{"formula": "beta-NaFeO2-type magnesium silicon nitride", "xc": "GGA-PBE", "V/N [A^3/atom]": 11}
{"formula": "MoTe2", "sg": "P21/m", "xc": "PBE+D3(BJ)", "V/N [A^3/atom]": 24, "expt.": "MoTe2 (P63/mmc): volume 24.96 Å³/atom (diffraction)"}